DFT results

Compound, Space group, Theory, Result, expt.
CuBS2, "I-42d, #122", DFT-r2SCAN, theoretical minimum direct energy gap 1.95 eV, "optical gap = 3.61 eV (at an unstated temperature, by diffuse reflectance, on a powder)"
PbSnGe2Te4, "R3m, #160", derived from perturbation theory for the dielectric response (r2SCAN), refractive index for light polarised along the slowest principal axis 6.01; average Born effective charge of Ge 5.91 e, -
K2NaCoF6, "Fm-3m, #225", r2SCAN+rVV10, magnetic moment 0.00 μB per atom, -
La3CuO6, P2/m, phonons at Γ and the response to a field (r2SCAN+U), low-frequency dielectric constant used as input to AMSET 18.4; effective polar optical phonon energy 52 meV, -